DFT results

* TiNb2Mn3 (P4/mmm), +1% uniaxial strain along [100], other dimensions held: GGA-PBEsol lowest optical phonon at the zone centre (negative if imaginary) 96.84 cm⁻¹
* gamma-gallium selenide, +1.5% shear deformation between [112̄0] and [11̄00]: DFT-LDA lowest optical phonon at the zone centre (negative if imaginary) 56.17 cm⁻¹
* sanmartinite (zinc tungstate), uniaxially strained by +2% along [010], zero transverse strain: HSE lowest optical phonon at the zone centre (negative if imaginary) 77.34 cm⁻¹
* beryllium selenide (P4₂/mnm, No. 136), uniaxially strained by +2% along [001], zero transverse strain: r²SCAN lowest optical phonon at the zone centre (negative if imaginary) 44.00 cm⁻¹
* Rb₂ZnGeSe₄ (I4̄2m, No. 121), under biaxial strain of -1% in the (100) plane: r²SCAN lowest optical phonon at the zone centre (negative if imaginary) 51.53 cm⁻¹, mean electronic relative permittivity 4.927, long-wavelength refractive index (mean over directions) 2.220
* Hf2V3Cr (R-3m): MACE-MPA-0 (machine-learned potential) (remark: doubtful: it relaxed to a cell whose proportions differ from the given one's by over 8%) lowest optical phonon at the zone centre (negative if imaginary) 112.7 cm⁻¹
* lithium aluminum disulfide (P3̄m1, No. 164): GGA-PBEsol lowest optical phonon at the zone centre (negative if imaginary) 195.4 cm⁻¹, mean electronic relative permittivity 5.994, mean lattice thermal conductivity at 300 K 6.151 W/(m K), lattice thermal conductivity across the c axis at 300 K 7.864 W/(m K), lattice thermal conductivity along the c axis at 300 K 2.725 W/(m K), mean lattice thermal conductivity at 300 K with a single isotope of each element 6.223 W/(m K)
* Au₂ZnGeS₄ (I4̄2m, No. 121): rev-vdW-DF2 lowest optical phonon at the zone centre (negative if imaginary) -53.56 cm⁻¹
* Ca₂AgGa (P4/mmm, No. 123): GGA-PBEsol lowest optical phonon at the zone centre (negative if imaginary) 28.52 cm⁻¹
* Ga₂Al₃P₂Bi₃ (R3m, No. 160): PET-MAD-S 1.6 (machine-learned potential) lowest optical phonon at the zone centre (negative if imaginary) 29.42 cm⁻¹, mean lattice thermal conductivity at 300 K 12.07 W/(m K), lattice thermal conductivity across the c axis at 300 K 13.95 W/(m K), lattice thermal conductivity along the c axis at 300 K 8.320 W/(m K), mean lattice thermal conductivity at 300 K with a single isotope of each element 12.12 W/(m K)
* Ta₅Pt (Cmmm, No. 65): GGA-PBEsol lowest optical phonon at the zone centre (negative if imaginary) 100.4 cm⁻¹
* MoMn2Pt (P4/mmm): GGA-PBEsol lowest optical phonon at the zone centre (negative if imaginary) 125.8 cm⁻¹
* GaCoF₆ (R3̄, No. 148): r²SCAN (remark: doubtful: the run may have ended in a false, metastable or unconverged electronic or spin state) lowest optical phonon at the zone centre (negative if imaginary) -839.2 cm⁻¹
* B1 indium nitride, -1.5% axial strain in the [110] direction: HSE lowest optical phonon at the zone centre (negative if imaginary) 249.3 cm⁻¹
* Ga₂AsBi (I4̄2d, No. 122): GGA-PBEsol lowest optical phonon at the zone centre (negative if imaginary) 42.82 cm⁻¹, mean lattice thermal conductivity at 300 K 8.235 W/(m K), lattice thermal conductivity across the c axis at 300 K 8.494 W/(m K), lattice thermal conductivity along the c axis at 300 K 7.718 W/(m K), mean lattice thermal conductivity at 300 K with a single isotope of each element 8.263 W/(m K)
* Ba3HgN2O (P4/mmm): r²SCAN lowest optical phonon at the zone centre (negative if imaginary) 52.14 cm⁻¹
* MgHfSiO5 (C2/c): GGA-PBEsol lowest optical phonon at the zone centre (negative if imaginary) -164.8 cm⁻¹, mean electronic relative permittivity 3.337, long-wavelength refractive index (mean over directions) 1.827
* In₂S₂BrI (Pmm2, No. 25): HSE06+D3(BJ) lowest optical phonon at the zone centre (negative if imaginary) 50.79 cm⁻¹
* BaCaZn₂Sn₂ (P3̄m1, No. 164): HSE lowest optical phonon at the zone centre (negative if imaginary) 41.65 cm⁻¹
* B₂CTe (I4̄2d, No. 122): GGA-PBEsol lowest optical phonon at the zone centre (negative if imaginary) 173.1 cm⁻¹
* HfPtPdAu (I-4m2), on the lattice of HfPtPdCu: GGA-PBEsol lowest optical phonon at the zone centre (negative if imaginary) 134.6 cm⁻¹
* NiAuBi3 (P21/m): PET-OMat-S (machine-learned potential) lowest optical phonon at the zone centre (negative if imaginary) 27.45 cm⁻¹
* layered perovskite strontium orthotitanate: PET-OMAD-S (machine-learned potential) lowest optical phonon at the zone centre (negative if imaginary) 115.1 cm⁻¹, mean lattice thermal conductivity at 300 K 5.165 W/(m K), lattice thermal conductivity across the c axis at 300 K 5.770 W/(m K), lattice thermal conductivity along the c axis at 300 K 3.953 W/(m K), mean lattice thermal conductivity at 300 K with a single isotope of each element 5.180 W/(m K); vs expt.: Sr2TiO4 (I4/mmm): thermal conductivity 2.9 W/(m K) (film, 200 nm, along c, 295 K, time-domain thermoreflectance)
* W₂Mo₂S₇Se (P3m1, No. 156): GFN1-xTB (tight binding) (remark: doubtful: it relaxed to a cell whose proportions differ from the given one's by over 8%) lowest optical phonon at the zone centre (negative if imaginary) 13.92 cm⁻¹